Compound, Space group, measured, Theory, Remark, Result
MoSeS, "P-6m2, #187", -, "a calculation of effective masses (r²SCAN on HSE06+D3's structure, without spin-orbit coupling)", -, mean hole mass 0.77 mₑ; density-of-states mass of the electrons 2.00 mₑ; electron mass in the lightest direction 0.43 mₑ; electrons' distance to the next band at their edge 0.93 eV; density-of-states mass of the holes 0.77 mₑ; hole mass in the lightest direction 0.69 mₑ
Al2CF2, R3m, -, r²SCAN+D4, -, energy of formation -1.80 eV/atom
RhBaNaH6, "F-43m, #216", -, r2SCAN, without LO-TO splitting, top optical phonon 1900 cm-1
Al2Th3C, "P4_132, #213", -, r2SCAN, -, root-mean-square Fermi velocity 1.71 10⁵ m/s
Ag3Na2RbSb2, "R-3m, #166", -, r²SCAN+rVV10, -, calculated band gap 0.76 eV
K2Te, Fm-3m, -, r²SCAN+rVV10, -, energy of formation -1.21 eV/atom
Ca2CuZn2P3, P63/mmc, volume 19.04 Å³/atom (diffraction), r2SCAN, -, volume 18.7 Å³/atom
RhRuLi5Si3, "I-4m2, #119", -, PBE, -, energy of formation -0.35 eV/atom
Al2InLu, "P4/mmm, #123", -, PBE, -, calculated band gap 0.00 eV
HfLi2Cl6, "R-3, #148", -, r²SCAN+D4, -, net moment 0.00 μB/atom
hexagonal CuSe, -, -, r2SCAN, -, width of the clear window above the lowest plasmon 0.00 eV; width of the hyperbolic range of photon energy 0.26 eV; chroma C* 21; lightness L* 63; redness a* -13; yellowness b* 16
VAg2KO4, "I-42m, #121", -, r2SCAN, -, energy of formation -1.64 eV/atom
ZrB2O4F2, "Fmm2, #42", -, HSE06, -, volume 12.3 Å³/atom
RbKPdTe2, Imm2, -, r²SCAN+rVV10, -, calculated band gap 0.74 eV
Co2ThSi2, "I4/mmm, #139", -, r2SCAN, -, width of the hyperbolic range of photon energy 0.00 eV; chroma C* 2; lightness L* 70; redness a* -1; yellowness b* -1; least plasma energy over polarisations 3.82 eV
PdRhFe2, "I4/mmm, #139", -, r2SCAN, -, energy of formation -0.11 eV/atom
Sn2Ir, "I4/mcm, #140", -, r2SCAN, -, energy of formation -0.18 eV/atom
FeKS2, "C2/c, #15", -, "r²SCAN, averaged at 300 K", -, mean hole mass 1.38 mₑ
NH4GaBr4, I41/a, -, HSE06+D3, -, calculated band gap 4.51 eV
LiTlTe2, I-42d, -, r²SCAN+rVV10, -, static permittivity 13.8
Hf2Ta5Ag, P4/mmm, -, r2SCAN, -, net moment 0.00 μB/atom
GaInS3, "R3m, #160", -, r²SCAN+rVV10, -, "hole mass in the heaviest direction 3.82 mₑ; holes' distance to the next band at their edge 0.14 eV; electrons' least distance to the next band, among the states near their edge 1.71 eV; holes' least distance to the next band, among the states near their edge 0.00 eV; distance from the electrons' edge to the other spin's 0.00 eV; distance from the holes' edge to the other spin's 0.00 eV"
SnCu2BaSe4, "Ama2, #40", band gap 1.72 eV (powder), HSE06, -, calculated band gap 1.57 eV
Ca5Sb2O2, "Pbam, #55", -, "r²SCAN, without spin-orbit coupling, averaged at 300 K", -, mean hole mass 0.32 mₑ